Calculated properties

alpha-quartz GeO2 (P3221), (0001)-oriented surface, 9.6 Å thick film / PBE+D3(BJ) / E_vac − E_CBM 4.82 eV
Li2ZrMoO6 (R-3), (11-20) surface, 7.6 Å film / HSE06@PBE / ionization potential (IP) 7.90 eV
WGeSi (Cmcm), (010) surface, 8.1 Å film / MACE-MPA-0 (machine-learned potential) / surface formation energy 1.72 J/m2
MgCdZnTe3 (P3m1) / DFT-PBE / ΔH_f -0.58 eV atom⁻¹
CuAl7 (P2/m), Sn_Al (site 2 of 5), 1-in-28 replacement / DFT-PBEsol / D(E) averaged from about 0.4 eV below to about 0.4 eV above E_F 0.397 states/eV per atom
ZrSnS2Se2 (P2/m) / DFT (LDA) / lowest optical-branch frequency at the BZ center (negative for an imaginary mode) 32.10 1/cm
Ga2AlAs3 (P3m1), neutral As vacancy (next to 4 Ga), 24-atom cell, from the pure elements / DFT (LDA) (remark: doubtful: it includes the strain energy of another functional's geometry) / formation enthalpy 3.22 eV
Ge3SSeTe (P3m1), (11-20)-oriented surface, 6.0 Å thick film / DFT-HSE06 (remark: doubtful: the cells may differ in a second way, such as a distortion that only some of them made, so their differences needn't come from the stated change) / calculated bandgap energy 0.84 eV
Cs4NF (C2/m) / DFT-PBE / V/N 45.4 Å^3/atom
Pb6SeS2Te3 (Cm) / DFT-r2SCAN / V/N 31.4 Å^3/atom
3C-SiC (F-43m) / DFT-PBE / Hill shear modulus 187.0 GPa / Hill-averaged Young's modulus 433.7 GPa / C11 383.7 GPa / C12 126.8 GPa / C44 240.6 GPa / ν_H 0.160; vs measured: shear modulus 191 GPa (β), Young's modulus 470 GPa (sphalerite), C11 390 GPa (cubic), C12 146 GPa (β (zincblende)), C44 256 GPa (zinc blende (3C, beta), quoted earlier experiment), Poisson's ratio 0.181 (cubic, 293 K, polycrystal average from single-crystal data)
B2NP, (11-20) surface slab, thickness ≈ 7 Å, indices referred to the ordered cell, Sb substituted for the outermost P / DFT (LDA) / E_vac − E_CBM 4.30 eV